## CoNi2Pt (I-4m2)
r2SCAN results
volume: 12.0 Å³/atom

## CrMnRuSb (F-43m)
r2SCAN results
volume: 15.3 Å³/atom

## Be2CdF6 (No. 15)
r2SCAN results
volume: 12.6 Å³/atom

## SnBa4SbO (No. 63)
r²SCAN+rVV10 results
volume: 36.3 Å³/atom

## Pd2AgRb3F9 (No. 164)
r2SCAN results
volume: 16.1 Å³/atom

## CuPd3Ba3 (No. 12)
r2SCAN results
volume: 28.1 Å³/atom

## Ba2AsSe4 (No. 11)
r²SCAN+rVV10 results
volume: 30.1 Å³/atom

## AlNi2Dy2 (No. 71)
r2SCAN results
volume: 18.4 Å³/atom

## Ag3Pd (No. 221)
r2SCAN results
volume: 16.6 Å³/atom

## VK2RbF5 (No. 71)
r²SCAN+U results
volume: 17.3 Å³/atom

## Al3Pt2La (No. 12)
r2SCAN results
volume: 18.9 Å³/atom

## GaIn2CeCl6 (No. 14)
r²SCAN+U results
volume: 31.4 Å³/atom

## NbCoTe2 (No. 14)
r²SCAN+rVV10 results
volume: 22.8 Å³/atom
experiment: volume 22.37 Å³/atom (298 K, diffraction)

## LiCeBrCl4 (C2/m)
r²SCAN+rVV10 results
volume: 26.7 Å³/atom

## RhFrF4 (No. 15)
r2SCAN results
volume: 17.0 Å³/atom

## La3S5 (No. 193)
r2SCAN results
volume: 24.0 Å³/atom

## ErHoGeBr2 (No. 156)
r²SCAN+rVV10 results
volume: 28.0 Å³/atom

## BaSrRhGe (R3m)
r²SCAN+rVV10 results
volume: 34.5 Å³/atom

## Zn6PtPdBa2 (No. 225)
r2SCAN results
volume: 23.4 Å³/atom

## Ni4Li3SbO8 (No. 12)
r²SCAN+U results
volume: 9.4 Å³/atom

## ReF5 (No. 15)
r²SCAN+rVV10 results
volume: 13.0 Å³/atom

## InAsO3 (No. 62)
r2SCAN results
volume: 12.5 Å³/atom

## BaSr9Ca4 (P63/mmc)
r2SCAN results
volume: 54.1 Å³/atom

## BaTl2O4 (No. 227)
r2SCAN results
volume: 17.6 Å³/atom